Computed values

Q: What does DFT-PBEsol give for L10 CuNi (+1% uniaxial strain along [100]) (remark: doubtful)?
A: The DOS near EF (about ±0.2 eV) is 1.155 states/eV per atom.

Q: What does DFT-PBEsol give for a nanosheet of Cu2Ga2SSe3?
A: The E_f is -0.21 eV per atom.

Task: estimate the PET-OMat-S (machine-learned potential) result for TiSiC2 (P3m1).
Answer: E_f 0.29 eV per atom

Task: estimate the DFT-PBEsol result for Pb2CoZnSe4 (P4/mmm) (remark: doubtful).
Answer: largest atomic spin magnetic moment 1.273 Bohr magnetons

Q: What does DFT-PBE give for SiGe3N4O2 (P1)?
A: The a-axis length is 5.104 angstrom, the lattice constant b is 5.475 angstrom, the c is 5.481 angstrom, the density is 4.049 g/cc, the mean NN distance is 1.746 angstrom and the shortest Si–neighbor distance in the first coordination shell is 1.641 angstrom.

Q: What does PBE+D3(BJ) give for NbW3S4Se4 (P3m1)?
A: The cell volume per atom is 18.9 Å³/atom.

Task: estimate the PBE+U result for KLi2Mn6O12 (P-3, no. 147).
Answer: largest atomic spin magnetic moment 3.680 Bohr magnetons

Q: What does DFT-PBEsol give for W6Ag (Fmmm)?
A: The a-axis length is 3.155 angstrom, the lattice constant b is 4.436 angstrom, the c is 31.71 angstrom, the density is 18.12 g/cc, the mean NN distance is 2.713 angstrom and the shortest Ag–neighbor distance in the first coordination shell is 2.722 angstrom.

Q: What does GFN1-xTB (tight binding) give for In4SbAs3 (P-43m) (+1.12% shear strain between [110] and [001])?
A: The energy relative to the unstrained structure is -6.370 meV per atom and the τ is 0.149 GPa.

Q: What does DFT-r2SCAN give for ZrNb2TaSi8 (C222, no. 21) (+1.2% biaxial strain in the (001) plane)?
A: The a-axis length is 4.920 angstrom, the lattice constant b is 8.825 angstrom, the c is 8.449 angstrom, the density is 6.180 g/cc, the mean NN distance is 2.591 angstrom and the shortest Zr–neighbor distance in the first coordination shell is 2.660 angstrom.

Task: estimate the r2SCAN+rVV10 result for GaP2N3 (Cmcm, no. 63).
Answer: density 4.354 g/cc, mean NN distance 1.729 angstrom, a-axis length 3.363 angstrom, lattice constant b 14.68 angstrom, c 5.370 angstrom and mean distance between the phosphorus site and the 3 closest atoms 1.744 angstrom

Q: What does MACE-MPA-0 (machine-learned potential) give for Sc3InN4 (Pm-3m)?
A: The cell volume per atom is 11.8 Å³/atom.

Q: What does WC give for Cd2ZnS2Se (I-4m2, no. 119) (+1% biaxial strain in the (001) plane)?
A: The calculated bandgap energy is 0.93 eV.

Q: What does DFT-PBE give for a sheet of MgSnS2 (+4% uniaxial strain along a shortest lattice vector)?
A: The calculated minimum direct band gap is 1.732 eV.

Task: estimate the PET-OMAD-S (machine-learned potential) result for 2H-copper indium oxide (P63/mmc, no. 194) (-1% biaxial strain in the (0001) plane).
Answer: lowest Γ-point phonon frequency excluding acoustic modes (imaginary reported as negative) 31.67 cm^-1

Q: What does CHGNet 0.3.0+D3(BJ) (machine-learned potential) give for indium trifluoride (Pm-3m, no. 221)?
A: The lowest Γ-point phonon frequency excluding acoustic modes (imaginary reported as negative) is 22.19 cm^-1.

Task: estimate the DFT-r2SCAN result for dilithium chromate (Cmcm, no. 63).
Answer: cell volume per atom 10.7 Å³/atom
Experiment gives Li2CrO4 (R-3) a volume of 12.68 Å³/atom (diffraction).

Q: What does DFT-PBE give for Hf2Ti3TaN6 (Cm, no. 8) (remark: doubtful: it includes the strain energy of another functional's geometry)?
A: The E_f is -1.81 eV per atom.

Q: What does DFT-r2SCAN give for CaFe2P2 (I4/mmm)?
A: The lowest Γ-point phonon frequency excluding acoustic modes (imaginary reported as negative) is 190.5 cm^-1.

Q: What does PET-OMat-S+D3(BJ) (machine-learned potential) give for Hf2IrAgSn2 (R3m, no. 160) (-0.8% uniaxial strain along [1-100])?
A: The cell volume per atom is 21.4 Å³/atom.

Q: What does DFT-r2SCAN give for ReCrO4 (C2/m, no. 12)?
A: The magnetic moment is 0.47 μ_B/atom.

Q: What does DFT (LDA) give for KLiTaNbO6 (R3, no. 146)?
A: The calculated minimum direct band gap is 2.607 eV.

Q: What does SevenNet-l3i5 (machine-learned potential) give for AgCrTe2 (R3m) (+2% biaxial strain in the (0001) plane)?
A: The energy relative to the unstrained structure is 4.461 meV per atom and the half-trace of the in-plane stress tensor (compression negative) is 1.361 GPa.

Task: estimate the WC result for YbSi (Cmcm) (+1.6% uniaxial strain along [100]) (remark: doubtful).
Answer: ⟨vF⟩ 0.678 10⁵ m/s

Q: What does DFT-PBE give for WVO4 (P21/c, no. 14) (+1.6% biaxial strain in the (010) plane)?
A: The magnetic moment is 0.41 μ_B/atom.

Task: estimate the DFT (LDA) result for Cd6S3SeTe2 (P3m1, no. 156) (+2% biaxial strain in the (11-20) plane).
Answer: a-axis length 4.299 angstrom, c 21.36 angstrom, density 5.484 g/cc, mean NN distance 2.578 angstrom, shortest Se–neighbor distance in the first coordination shell 2.611 angstrom and maximum first-shell Se–neighbour separation r_max 2.627 angstrom

Task: estimate the DFT-PBEsol result for AlGa3Sb3As (Cm, no. 8).
Answer: Debye temperature (elastic) 272.6 K

Q: What does DFT-PBEsol give for AlGa3O6 (Cm)?
A: The cell volume per atom is 10.2 Å³/atom.

Task: estimate the DFT-r2SCAN result for LaInAs (I41md, no. 109).
Answer: cell volume per atom 27.9 Å³/atom

Task: estimate the PET-OMAD-S (machine-learned potential) result for Ruddlesden–Popper Sr3V2O7 (I4/mmm, no. 139) (+2% uniaxial strain along [001]).
Answer: energy relative to the unstrained structure 2.805 meV per atom and axial stress under uniaxial loading (tensile positive) 3.674 GPa

Q: What does DFT-PBEsol give for Al3P2N (Cmc21, no. 36)?
A: The average electron effective mass is 0.35 m_0.

Task: estimate the HSE03 result for a nanosheet of scandium trichloride (on the lattice of FeCl3).
Answer: calculated minimum direct band gap 5.000 eV